* cubic Laves phase ytterbium dialuminide: PBE+D3 lattice constant a 7.762 Å; vs measured: a = 7.88 Å (MgCu2 type (C15))
* hexagonal Sc₃In [P6₃/mmc, hexagonal]: revTPSS lattice constant a 6.362 Å, lattice constant c 5.163 Å; vs measured: a = 6.42, c = 5.18 Å (X-ray diffraction)
* ferroelectric LiNbO3 [R3c]: HSE06+D3 lattice constant a 5.066 Å, lattice constant c 13.716 Å; vs measured: a = 5.148 Å (trigonal, single crystal)
* hexagonal EuAuSb [P6₃/mmc, hexagonal]: B3LYP lattice constant a 4.792 Å, lattice constant c 8.871 Å; vs measured: a = 4.669, c = 8.486 Å (Ni2In type, powder, X-ray diffraction)